DFT results

Q: What does r2SCAN+D3(BJ) give for ordered Mg0.5Cd0.5SnO2 (Pmm2)?
A: The onset of strong absorption (10 per μm) is 1.579 eV, the reflectance at 589 nm is 26.00 %, the refractive index at 589 nm is 2.674, the extinction coefficient at 589 nm is 0.977, the refractive index at 193 nm is 1.708 and the extinction coefficient at 193 nm is 1.188.

Task: estimate the HISS result for SrRuTeO6 (P312) (-1.5% biaxial strain in the (0001) plane).
Answer: net magnetic moment 0.2 μB per atom

Task: estimate the MACE-MPA-0 (machine-learned potential) result for Ba4CaO5 (I4/m) (on the lattice of Sr4CaO5).
Answer: elastic constant C44 35.26 GPa, Poisson's ratio (Hill average) 0.330, longitudinal speed of sound in a polycrystal 5.767 km/s, transverse speed of sound in a polycrystal 2.903 km/s and elastic Debye temperature 377.8 K

Task: estimate the DFT-r2SCAN result for Cd4SnS3Se2 (I4/mmm) (at 1 GPa).
Answer: density of states within about 0.2 eV of the Fermi level 0.089 states/eV per atom

Q: What does r2SCAN+rVV10 give for Y2Ni4In3 (P-3m1) (on the lattice of Y2Pd4In3)?
A: The density of states within about 0.2 eV of the Fermi level is 0.675 states/eV per atom.

Task: estimate the SCAN result for Lu2AlNbO7 (Cm) (remark: doubtful).
Answer: hole mass (harmonic mean over directions) 3.279 m_e

Task: estimate the DFT-HSE06 result for ScHf2NbO8 (I-4m2) (on the lattice of AlHf2NbO8).
Answer: mean distance to the nearest neighbour 1.880 Å and mean distance from the Sc site to its 4 nearest neighbours 1.900 Å

Task: estimate the PET-OMAD-S (machine-learned potential) result for ordered Ga0.75Al0.25P0.625Sb0.375 (R3m).
Answer: volume 23 Å³ per atom

Task: estimate the DFT-PBEsol result for Cs2SnF4I2 (I4/mmm).
Answer: hole mass (harmonic mean over directions) 1.414 m_e

Q: What does HSEsol give for Mn4GeC2As (P-6m2)?
A: The calculated band gap is 0.0 eV.

Task: estimate the optB86b-vdW result for Y2Co5P2 (P4/mmm) (-1.5% biaxial strain in the (001) plane).
Answer: density of states within about 0.2 eV of the Fermi level 0.620 states/eV per atom, spin polarisation near the Fermi level -17.36 % and largest spin moment on one atom 0.323 μB

Task: estimate the EAM (force field) result for TaCo6Cu (P4/mmm) (+1% uniaxial strain along [001]).
Answer: volume 12 Å³ per atom

Task: estimate the rev-vdW-DF2 result for PtNb2S4Se2 (C2/m) (+2.4% biaxial strain in the (010) plane).
Answer: density of states within about 0.2 eV of the Fermi level 0.191 states/eV per atom

Task: estimate the DFT-PBEsol result for layered hexagonal MgMoN2 (+1.5% biaxial strain in the (0001) plane).
Answer: volume 10 Å³ per atom
Measurements on unstrained MgMoN2 (P63/mmc) find a volume of 9.68 Å³/atom (298 K, diffraction).

Q: What does TM give for dizirconium silicide (P4/nmm)?
A: The volume is 19 Å³ per atom.
Measurements on Zr2Si (I4/mcm) find a volume of 19.29 Å³/atom (diffraction).

Q: What does HSE06+D3(BJ) give for 1T-NbSe2 (P-3m1)?
A: The density of states within about 0.2 eV of the Fermi level is 0.451 states/eV per atom and the mean Fermi velocity is 6.038 10⁵ m/s.

Q: What does MACE-MPA-0 (machine-learned potential) give for ScSe4 (P4/mcc)?
A: The volume is 26 Å³ per atom.

Task: estimate the PET-OMAD-S (machine-learned potential) result for Mo2Ru3 (P3m1) (-0.75% uniaxial strain along [0001]).
Answer: volume 14 Å³ per atom

Q: What does PET-OMAD-S (machine-learned potential) give for In4Al3N6Sb (R3m)?
A: The volume is 15 Å³ per atom.

Task: estimate the DFT (LDA) result for Co2AlCu (P4mm).
Answer: lowest optical phonon at the zone centre (negative if imaginary) 177.5 cm⁻¹

Q: What does PBEsol+DMFT give for CuOF (C2/m)?
A: The largest lasting moment of a d shell in the paramagnet is 0.008 μB, the largest instantaneous moment of a d shell is 0.326 μB and the mass enhancement of the quasiparticles is 1.002.

Task: estimate the r2SCAN+rVV10 result for ZrNiCuSi2 (I-4m2).
Answer: formation energy -0.7 eV per atom

Q: What does M06-SX give for NiAs-type magnesium telluride (P63/mmc) (+4.5% biaxial strain in the (0001) plane)?
A: The calculated band gap is 1.4 eV.
In experiments on unstrained MgTe (F-43m), the band gap is 3.5 eV (quoted in the Experimental column of Table 1).

Q: What does DFT-PBEsol give for Mg4CoPd2Ag (R-3m) (remark: not the ground state)?
A: The net magnetic moment is 0.1 μB per atom.

Task: estimate the DFT (LDA) result for ZrCu2Sn (P63/mmc).
Answer: reflectance at 589 nm 56.65 %, refractive index at 589 nm 4.643, extinction coefficient at 589 nm 3.317, refractive index at 193 nm 1.376 and extinction coefficient at 193 nm 2.445

Q: What does DFT-r2SCAN give for MgScRhPt (P4/nmm)?
A: The volume is 16 Å³ per atom.

Q: What does DFT-r2SCAN give for La4BiS7 (P-4m2) (at 1 GPa)?
A: The calculated band gap is 0.0 eV.

Task: estimate the Stillinger-Weber (force field) result for Hg2ZnSSe2 (Cmc21).
Answer: shear modulus (Hill average) 24.26 GPa, Young's modulus (Hill average) 64.66 GPa, Poisson's ratio (Hill average) 0.332, longitudinal speed of sound in a polycrystal 3.661 km/s, transverse speed of sound in a polycrystal 1.834 km/s and elastic Debye temperature 208.9 K

Task: estimate the HSE12s result for Y2O (P-3m1).
Answer: calculated band gap 0.0 eV

Task: estimate the DFT-HSE06 result for Ni7PtSn8 (P-3m1) (-0.75% uniaxial strain along [1-100]).
Answer: density of states within about 0.4 eV of the Fermi level 0.344 states/eV per atom, energy relative to the unstrained cell 0.307 meV/atom and uniaxial stress, positive in tension -0.793 GPa

Q: What does PET-OMat-S (machine-learned potential) give for CuCAsS (R3m)?
A: The volume is 21 Å³ per atom.

Q: What does DFT-r2SCAN give for Ba2Al7Sn (P-4m2)?
A: The formation energy is -0.3 eV per atom.